Task: estimate the DFT-r2SCAN result for ZrTaC2 (P4/mmm).
Answer: lowest optical phonon at the zone centre (negative if imaginary) 189.4 cm⁻¹

Q: What does PBE+D3(BJ) give for ordered In0.75Ga0.25Te0.5Se0.5 (#156) (-4.5% [1-100] uniaxial strain, lateral dimensions fixed)?
A: The theoretical smallest direct gap is 0.475 eV.

Q: What does PBE+U give for AgNi2F7 (#15)?
A: The net moment is 0.20 μB/atom.

Q: What does DFT-r2SCAN give for rock-salt GeC (#225)?
A: The density of states within about 0.2 eV of the Fermi level is 0.386 states/eV per atom and the mean Fermi velocity is 7.134 10⁵ m/s.

Task: estimate the PBE+D3(BJ) result for Mn2Sb2Te5 (#164) (-0.75% strain applied along the [11-20] axis).
Answer: density of states within about 0.2 eV of the Fermi level 0.280 states/eV per atom, spin polarisation near the Fermi level 10.46 %, largest spin moment on one atom 4.110 μB, energy relative to the unstrained cell 0.290 meV/atom and uniaxial stress, positive in tension -0.372 GPa

Q: What does DFT-PBE give for ordered Mg0.75Zn0.25O (#65)?
A: The lowest optical phonon at the zone centre (negative if imaginary) is 151.7 cm⁻¹.

Task: estimate the bond-order (force field) result for ZnTe (F-43m) (+3% biaxial strain in the (001) plane, other dimensions held) (remark: without LO-TO splitting).
Answer: top optical phonon 226 cm-1
In experiments on unstrained ZnTe (zinc blende, F-43m), the highest zone-centre phonon is 177 cm⁻¹ (single crystal, 300 K, off-resonance Raman).

Q: What does DFT (LDA) give for a nanosheet of SnSeS (isotropic in-plane strain of +1.5%)?
A: The electron affinity is 5.59 eV.

Task: estimate the DFT-PBE result for WMo6CrN8 (#6) ((001) plane strained biaxially by +2%).
Answer: theoretical band gap 0.00 eV

Q: What does DFT-PBEsol give for KMnF3 (#123)?
A: The largest spin moment on one atom is 4.528 μB.
Experiment gives KMnF3 (Pnma) an ordered moment of 4.8 μB (for Mn, give or take 0.2, at 10 K, by neutron diffraction, on a powder).

Q: What does MACE-MPA-0 (machine-learned potential) give for In3GaAs4 (Pmm2)?
A: The volume is 28.2 Å³/atom.

Q: What does optB86b-vdW give for Ge2BiGaTe5 (#156) (ordered, space group P3m1, 30% unlike pairs) (remark: doubtful: it includes the strain energy of another functional's geometry)?
A: The energy relative to the P3m1 order with 20% unlike pairs is 1.442 meV/atom.

Task: estimate the revPBE result for TiNbGe2Si2 (C2) (remark: doubtful: it includes the strain energy of another functional's geometry).
Answer: energy of formation -0.41 eV/atom

Q: What does DFT-PBEsol give for Ta3AlC2 MAX phase ((0001) biaxial strain, ε_∥ = +2%, ε_⊥ = 0)?
A: The density of states within about 0.4 eV of the Fermi level is 0.254 states/eV per atom, the energy relative to the unstrained cell is 18.30 meV/atom and the mean in-plane stress, positive in tension is 10.53 GPa.

Q: What does DFT-r2SCAN give for AuNiB (#31)?
A: The theoretical band gap is 0.00 eV.

Task: estimate the revTPSS result for Hf2ZrTaO8 (#25) ((001) biaxial strain, ε_∥ = +1%, ε_⊥ = 0) (remark: doubtful).
Answer: density of states within about 0.4 eV of the Fermi level 0.282 states/eV per atom

Q: What does SevenNet-0 (machine-learned potential) give for TaW2 (#69) ((001) plane strained biaxially by +0.75%)?
A: The energy relative to the unstrained cell is 1.633 meV/atom and the mean in-plane stress, positive in tension is 2.051 GPa.

Q: What does DFT-PBEsol give for NaLiClI (P4/mmm)?
A: The theoretical band gap is 4.20 eV.

Task: estimate the DFT-PBE result for SiGe (P63/mmc).
Answer: density 4.571 g/cm³, mean distance to the nearest neighbour 2.636 Å, lattice constant a 3.781 Å, lattice constant c 5.909 Å and mean distance from the Si site to its 6 nearest neighbours 2.636 Å

Q: What does PBE+D3 give for theta-Al2O3 (#12) ((001) plane strained biaxially by -2%)?
A: The mean electron mass is 0.39 m_e.

Q: What does DFT-HSE06 give for a sheet of WMoSe4 (+0.75% uniaxial strain along a shortest lattice vector) (remark: doubtful: the k-points may have missed a band edge, or a crossing of bands)?
A: The ionization energy is 5.63 eV.

Q: What does DFT-r2SCAN give for RuGa3 (P42/mnm)?
A: The hole mass (harmonic mean over directions) is 0.296 m_e.

Task: estimate the PET-OMat-S (machine-learned potential) result for ZrNbN2 (#74).
Answer: volume 11.6 Å³/atom

Q: What does PET-OMat-S (machine-learned potential) give for Ba3HfSn2S9 (#65)?
A: The energy of formation is -1.23 eV/atom.